- orthorhombic Ge1 Sc1 (No. 63), +1% isotropic strain within the (100) plane: r2SCAN meta-GGA computed band gap 0.00 eV
- V2MnFe (P4/mmm): vdW-DF-cx computed band gap 0.00 eV
- cubic Mn3 O4 (No. 227), under 8 GPa: MACE-MPA-0 (machine-learned potential) volume 11.1 Å³ per atom [lab value: Mn3 O4 (I41/amd) at ambient pressure: volume 11.22 Å³/atom (diffraction)]
- β-AgBiSe₂: PW91 (remark: doubtful: the gap is so narrow that the bands may be crossed or inverted) computed smallest direct gap 0.794 eV
- ZnSiN2 (R3m): PBE+D4 volume 10.6 Å³ per atom
- orthorhombic Hf1 O6 Sr2 Ti1 (No. 38), +1.5% isotropic strain within the (100) plane: MACE-MPA-0 (machine-learned potential) volume 13.7 Å³ per atom
- Sc3InGaN5 (R3m): SevenNet-0 (machine-learned potential) bulk modulus 188 GPa
- trigonal Bi1 Sb1 Te2 (No. 156), uniaxially strained by +1.2% along [11̄00]: PBE+D3(BJ) volume 33.1 Å³ per atom
- orthorhombic Al1 As2 Ga6 In1 Sb6 (No. 44), -2.4% axial strain along [010] at fixed cross-section: DFT (PBE) energy relative to the unstrained cell 4.664 meV/atom, uniaxial stress, positive in tension -2.209 GPa
- TaMoN2 (P3m1): optB88-vdW density of states within about 0.2 eV of the Fermi level 0.600 states/eV per atom
- orthorhombic Hf1 Si4 Ta3 (No. 51), under 6 GPa: DFT-LDA lattice constant a 3.526 Å, lattice constant b 7.476 Å, lattice constant c 9.165 Å, density 11.46 g/cm³, mean distance to the nearest neighbour 2.564 Å, shortest distance from Hf to its first shell of neighbours 2.601 Å
- tetragonal Ba1 Cl1 P1 Sr1 (No. 123): DFT (PBEsol) volume 30.3 Å³ per atom